Computed values

Task: estimate the MACE-MPA-0 (machine-learned potential) result for Fe2Co6NiSi3 [I4/mmm] (-2% uniaxial strain along [100]).
Answer: volume 10.9 Å³/atom

Task: estimate the PBE result for CdZn5O6 [Cm] (+2.4% biaxial (100) strain at constant perpendicular cell length) (remark: doubtful).
Answer: energy relative to the unstrained cell 11.41 meV/atom

Task: estimate the MACE-MPA-0 (machine-learned potential) result for Fe12Pt3Pd [I4/mmm].
Answer: lowest optical phonon at the zone centre (negative if imaginary) 76.25 cm⁻¹

Task: estimate the LDA result for α-PtO2 [P-3m1] (remark: without LO-TO splitting).
Answer: highest zone-center phonon frequency 579 cm-1
Measurements on it find a highest zone-centre phonon of 560 cm⁻¹ (α, Eg, highest of Raman-active modes only, Raman scattering).

Task: estimate the PET-OMat-S (machine-learned potential) result for Cr3Si-type Mo3Os ((001) biaxial strain, ε = +1.2%).
Answer: volume 15.7 Å³/atom
Measurements on unstrained Mo3Os (Pm-3n) find a volume of 15.34 Å³/atom (diffraction).

Q: What does r2SCAN give for WMoC2 [Pmm2] (+1.6% axial strain in the [010] direction)?
A: The volume is 10.5 Å³/atom.

Q: What does optB88-vdW give for NiV2S4 [C2/m] (+2.25% shear strain between [100] and [010])?
A: The density of states within about 0.2 eV of the Fermi level is 0.758 states/eV per atom, the energy relative to the unstrained cell is 1.026 meV/atom and the shear stress is 0.969 GPa.

Q: What does r2SCAN give for a sheet of Hf2SSe3?
A: The electron affinity is 4.96 eV.

Task: estimate the PBEsol result for Pb2BiAsO6 [P4/mmm].
Answer: density 9.258 g/cm³, mean distance to the nearest neighbour 2.170 Å, lattice constant a 4.160 Å and lattice constant c 8.234 Å

Task: estimate the PBE result for 2H-AlN (-4.5% axial strain in the [11-20] direction).
Answer: volume 10.4 Å³/atom
Experimentally, unstrained AlN (P63mc) has a volume of 10.43 Å³/atom (diffraction).

Q: What does PBEsol+D3(BJ) give for K4SnS4 [P-43m] (+1.5% biaxial strain in the (001) plane, other dimensions held) (remark: doubtful)?
A: The hole mass (harmonic mean over directions) is 5.694 m_e.

Q: What does PBE give for vacancy-ordered double perovskite K2PtBr6 [Fm-3m] (remark: doubtful)?
A: The mean electronic relative permittivity is 3.903.

Task: estimate the PBE result for Hf3Ti5N8 [Pmmm].
Answer: density of states within about 0.4 eV of the Fermi level 0.422 states/eV per atom

Q: What does PBE give for RbFeTe2 [C2/c] (+1.5% biaxial (100) strain at constant perpendicular cell length)?
A: The largest spin moment on one atom is 2.971 μB, the energy relative to the unstrained cell is 1.496 meV/atom and the mean in-plane stress, positive in tension is 0.471 GPa.

Q: What does PBEsol give for Mg2SSe [P-4m2] ((001) biaxial strain, ε = +1%)?
A: The lattice constant a is 4.140 Å, the lattice constant c is 5.697 Å, the density is 2.714 g/cm³, the mean distance to the nearest neighbour is 2.492 Å, the shortest distance from Se to its first shell of neighbours is 2.557 Å and the longest distance from Se to its first shell of neighbours is 2.557 Å.

Q: What does LDA give for a sheet of TiBr2 (+1.2% uniaxial strain along a shortest lattice vector) (remark: doubtful: the gap is so narrow that the bands may be inverted)?
A: The mean electron effective mass is 1.27 m_e.

Q: What does PBEsol give for Ge2SiN4 [Cc] (-2% axial strain in the [010] direction)?
A: The lowest optical phonon at the zone centre (negative if imaginary) is 161.3 cm⁻¹, the mean electronic relative permittivity is 5.384 and the long-wavelength refractive index (mean over directions) is 2.320.

Task: estimate the MACE-MPA-0 (machine-learned potential) result for Mn3Co6Ga2Si [P-3m1].
Answer: formation energy -0.32 eV/atom

Q: What does PBEsol give for MnFePtPd [P4mm] (cell parameters taken from MnFePtNi)?
A: The density of states within about 0.2 eV of the Fermi level is 0.925 states/eV per atom, the mean Fermi velocity is 3.336 10⁵ m/s, the spin polarisation near the Fermi level is -7.50 % and the largest spin moment on one atom is 3.245 μB.

Task: estimate the LDA result for a freestanding sheet of GeSb2SeTe3 (remark: doubtful).
Answer: electron affinity 5.03 eV

Task: estimate the PBE result for NaInO [F-43m] (remark: doubtful).
Answer: density of states within about 0.2 eV of the Fermi level 0.109 states/eV per atom

Q: What does WC give for CsCl-type RuAl?
A: The density of states within about 0.2 eV of the Fermi level is 0.784 states/eV per atom and the mean Fermi velocity is 5.623 10⁵ m/s.

Q: What does MACE-MPA-0 (machine-learned potential) give for SnSi7 [R3m]?
A: The volume is 22.2 Å³/atom.

Q: What does PBEsol give for Co4GeTi [P-6m2]?
A: The net magnetic moment is 0.00 μB/atom.

Q: What does PBE give for Mo2ZrN3 [P-3m1] ((0001) biaxial strain, ε = +2%)?
A: The density of states within about 0.4 eV of the Fermi level is 0.583 states/eV per atom, the energy relative to the unstrained cell is 14.47 meV/atom and the mean in-plane stress, positive in tension is 10.64 GPa.

Q: What does RPBE give for Mg2Hg3Se5 [Imm2]?
A: The formation energy is -0.77 eV/atom.

Q: What does LDA give for antiperovskite Li3OCl (+2.25% biaxial (111) strain at constant perpendicular cell length)?
A: The theoretical band gap is 4.58 eV.

Q: What does PBE give for AlMo [Cmmm]?
A: The formation energy is -0.12 eV/atom.

Task: estimate the PBEsol result for In6AlP3Sb4 [R3m].
Answer: lattice constant a 4.378 Å, lattice constant c 75.25 Å, density 5.169 g/cm³, mean distance to the nearest neighbour 2.627 Å, shortest distance from P to its first shell of neighbours 2.538 Å and longest distance from P to its first shell of neighbours 2.632 Å

Q: What does r2SCAN give for AgAlO2 [P63/mmc]?
A: The mean electron effective mass is 0.52 m_e.

Task: estimate the vdW-DF-cx result for BiSbTe2 [P3m1].
Answer: volume 32.7 Å³/atom

Task: estimate the PBEsol+D3(BJ) result for a sheet of CdI2.
Answer: electron affinity 3.77 eV